First-principles data

Task: estimate the DFT (PBEsol) result for AlGa6InN8 (#6) (under biaxial strain of +1% in the (010) plane).
Answer: total energy per atom referenced to zero strain 2.681 meV atom⁻¹ and average in-plane stress (σ_xx + σ_yy)/2 (tensile > 0) 3.613 GPa

Q: What does DFT (PBEsol) give for AgNi (#65) (remark: doubtful)?
A: The density of states within about 0.2 eV of the Fermi energy is 1.014 states/eV per atom and the spin polarization around the Fermi energy is -41.76 %.

Q: What does PBE+D3(BJ) give for NaK3Te2O6 (#147) (under biaxial strain of -3.6% in the (0001) plane)?
A: The average electron effective mass is 1.15 m₀.

Q: What does PBE+U give for AlCuO2 (#156) (remark: doubtful)?
A: The density of states within about 0.2 eV of the Fermi energy is 0.152 states/eV per atom.

Q: What does HSE06@PBE give for WMoO6 (#38) (under biaxial strain of -1.6% in the (001) plane)?
A: The calculated E_g is 3.1 eV.

Task: estimate the DFT (PBEsol) result for rock-salt LiBr.
Answer: Poisson's ratio ν_H in the Hill approximation 0.230, longitudinal wave velocity of the polycrystalline aggregate 3.860 km s⁻¹, polycrystalline transverse sound velocity 2.286 km s⁻¹ and Debye temperature (elastic) 278.7 K
When it is measured, the Poisson's ratio is 0.267 (single crystal, 300 K), the longitudinal speed of sound is 3.624 km/s (rock salt, 295 K, Hill average of single-crystal elastic constants, ultrasonic pulse), the transverse speed of sound is 2.07 km/s (at 298 K) and the Debye temperature is 340 K (from measurements near half the Debye temperature).

Q: What does WC give for LaPb3 (Pm-3m)?
A: The density of states within about 0.4 eV of the Fermi energy is 0.595 states/eV per atom.

Q: What does GFN1-xTB (tight binding) give for 24R-SiC (R3m) (+1.2% shear strain between [0001] and [1-100])?
A: The calculated E_g is 2.1 eV.
In experiments on unstrained SiC (24-layer polytype, R3m), the band gap is 2.73 eV (the lowest indirect exciton gap, at an unstated temperature).

Q: What does DFT (PBE) give for Ge5Si3 (#156) (external pressure of 2 GPa)?
A: The unit-cell parameter a is 3.950 Å, the c lattice constant is 12.98 Å, the crystal density is 4.237 g/cm³ and the average nearest-neighbor distance ⟨d_NN⟩ is 2.410 Å.

Q: What does MACE-MPA-0 (machine-learned potential) give for Pb6O (#163)?
A: The lowest zone-center optical phonon frequency (negative if imaginary) is -96.22 cm^-1.

Q: What does DFT (PBEsol) give for arsenopyrite-type RuSbS?
A: The calculated E_g is 0.9 eV.

Task: estimate the DFT (PBEsol) result for V2LiO4 (#10) (remark: doubtful: it includes the strain energy of another functional's geometry).
Answer: enthalpy of formation -2.3 eV per atom